Calculated properties

HSE06+D3 gives CO2 (P42/mnm) (at 6 GPa) an atomic volume of 11.1 A^3/atom. In experiments on CO2 (Pa-3) at ambient pressure, the volume is 14.82 Å³/atom (150 K, diffraction).
rVV10 gives C5H12Cl2N2Pd (P212121) (at 3 GPa) an atomic volume of 8.7 A^3/atom. Experiment gives C5H12Cl2N2Pd (P212121) at ambient pressure a volume of 10.13 Å³/atom (150 K, diffraction).
r²SCAN gives GePb4C4Sn (I-4) an atomic volume of 20.2 A^3/atom.
r²SCAN predicts that NbTiSi4 (C2/m) has an atomic volume of 14.6 A^3/atom.
PBEsol gives Al5N3PAs (R3m) an atomic volume of 14.0 A^3/atom.
PET-OMat-S (machine-learned potential) predicts that Al2CoSO8 (Cmmm) (+0.8% biaxial strain in the (001) plane) has an atomic volume of 8.8 A^3/atom.
r2SCAN+D3(BJ) gives SeO3 (Cmcm) (at 4 GPa) an atomic volume of 15.4 A^3/atom. Experimentally, SeO3 (P-421c) at ambient pressure has a volume of 15.32 Å³/atom (diffraction).
PET-OMAD-S (machine-learned potential) gives Cu6Ga2BiSb (P-6m2) an atomic volume of 16.5 A^3/atom.
PET-OMat-S (machine-learned potential) predicts that Mg2Hg2SeTe3 (P3m1) has an atomic volume of 34.2 A^3/atom.
r²SCAN predicts that CrAlZr6O2 (Amm2) (at 2 GPa) has an atomic volume of 16.6 A^3/atom.
PBEsol predicts that Ni6CrGe (P4/mmm) has an atomic volume of 10.8 A^3/atom.
PBEsol predicts that Pd4ZrHf3Ge4 (Cm) (-0.5% uniaxial strain along [100]) has an atomic volume of 17.1 A^3/atom.
MS1 gives BiKSe2 (P4/mbm) an atomic volume of 30.7 A^3/atom. Experimentally, BiKSe2 (R-3m) has a volume of 30.22 Å³/atom (298 K, diffraction).
r²SCAN predicts that ZrSnMoO6 (Cm) has an atomic volume of 11.3 A^3/atom.
r2SCAN-L predicts that AuNi2 (P-3m1) has an atomic volume of 13.5 A^3/atom.
LDA predicts that In2SbAs (P-4m2) (-1% uniaxial strain along [110]) has an atomic volume of 30.6 A^3/atom.
HSE06 gives Ir2RuSi2 (P-3m1) an atomic volume of 13.8 A^3/atom.
PBEsol predicts that InGaP2 (Pmm2) has an atomic volume of 18.4 A^3/atom.
r²SCAN predicts that CuPt (Pmma) has an atomic volume of 13.5 A^3/atom.
r2SCAN+D3(BJ) gives tetragonal CHN (at 2 GPa) an atomic volume of 10.7 A^3/atom.
EAM (force field) predicts that Ta8Co (I4/mmm) (-3% biaxial strain in the (001) plane) has an atomic volume of 16.9 A^3/atom.
OFR2 gives TiPd (P4/nmm) an atomic volume of 15.5 A^3/atom. In experiments on TiPd (Pm-3m), the volume is 16.08 Å³/atom (diffraction).
PBEsol predicts that CrVO4-type GaPO4 has an atomic volume of 10.4 A^3/atom. In experiments on GaPO4 (P3121), the volume is 12.60 Å³/atom (173 K, diffraction).
rev-vdW-DF2 predicts that La2Te2S (R-3m) has an atomic volume of 34.7 A^3/atom.
PET-OMAD-S (machine-learned potential) gives Hg3ZnSTe3 (Pmm2) an atomic volume of 30.2 A^3/atom.
MEAM (force field) predicts that NiCoMn6 (P-6m2) has an atomic volume of 12.0 A^3/atom.
EAM (force field) gives MoTa6 (I4/mmm) (at 6 GPa) an atomic volume of 17.1 A^3/atom.
PBEsol predicts that NiZn2O3 (P-3m1) has an atomic volume of 9.5 A^3/atom.
SevenNet-0 (machine-learned potential) gives GaB2NAs2 (P3m1) an atomic volume of 13.7 A^3/atom.
r²SCAN predicts that Pt12NbZrSb2 (I4/mmm) has an atomic volume of 16.4 A^3/atom.
LDA gives AgCN (R3m) (+0.5% biaxial strain in the (11-20) plane) (remark: doubtful: it relaxed to a cell whose proportions differ from the given one's by over 8%) an atomic volume of 16.0 A^3/atom.
PET-OMAD-S (machine-learned potential) predicts that Hf3Zr2N4 (C2/m) (at 2.5 GPa) has an atomic volume of 12.7 A^3/atom.